Task: estimate the PET-OMat-S (machine-learned potential) result for cubic AcSCl (F4̄3m, no. 216) ((111) biaxial strain, ε = -0.5%).
Answer: mean atomic volume 29.2 Å³ per atom

Q: What does r²SCAN+SOC give for MgYZn4 (Immm)?
A: The mean atomic volume is 18.5 Å³ per atom.

Task: estimate the TM result for cubic Cs₂AuPbF₆ (cesium gold lead fluoride) (Fm3̄m, no. 225).
Answer: mean atomic volume 19.8 Å³ per atom

Task: estimate the r2SCAN result for Ca3NbVO8 (Cm).
Answer: mean atomic volume 13.9 Å³ per atom

Q: What does PET-OMAD-S (machine-learned potential) give for tetragonal TlGa₂AlAs₄ (thallium gallium aluminum arsenide) (I4̄2m, no. 121)?
A: The mean atomic volume is 24.4 Å³ per atom.

Q: What does MACE-MPA-0 (machine-learned potential) give for TiTaCo2Si2 (Amm2) (remark: doubtful: it relaxed to a cell whose proportions differ from the given one's by over 8%)?
A: The mean atomic volume is 13.0 Å³ per atom.

Q: What does PBEsol give for triclinic Ag₄S₃O₃ (P1, no. 1) ((100) biaxial strain, ε = -2%)?
A: The mean atomic volume is 16.1 Å³ per atom.

Q: What does r2SCAN give for orthorhombic Hf-Co-Zn-In compound HfCoZnIn (Imm2, no. 44)?
A: The mean atomic volume is 15.9 Å³ per atom.

Task: estimate the LAK result for orthorhombic Ti-Nb-Al compound TiNbAl₆ (Cmmm, no. 65).
Answer: mean atomic volume 15.9 Å³ per atom

Task: estimate the MS-B86bl result for rhombohedral RaSrSTe (R3m, no. 160) (+2% uniaxial deformation along [0001]).
Answer: mean atomic volume 37.9 Å³ per atom

Q: What does AM05 give for Ru2AgGa4 (I4/mmm)?
A: The mean atomic volume is 15.4 Å³ per atom.

Q: What does LDA give for tetragonal IrO₂ (iridium oxide) (P4₂/mnm, no. 136) (-1% uniaxial deformation along [110])?
A: The mean atomic volume is 10.4 Å³ per atom.
As measured, unstrained IrO2 (P42/mnm) has a volume of 10.68 Å³/atom (diffraction).

Q: What does HSE06 give for Mg2CdZnS4 (Cm)?
A: The mean atomic volume is 22.7 Å³ per atom.

Q: What does SevenNet-l3i5 (machine-learned potential) give for monoclinic Ca₄SnAs₇ (calcium tin arsenide) (Cm, no. 8)?
A: The mean atomic volume is 24.3 Å³ per atom.

Q: What does PBEsol give for hexagonal Rh-Cu-Al compound RhCuAl₂ (P6₃mc, no. 186)?
A: The mean atomic volume is 14.2 Å³ per atom.

Q: What does r²SCAN+SOC give for SbTe2Se3 (Pm)?
A: The mean atomic volume is 28.8 Å³ per atom.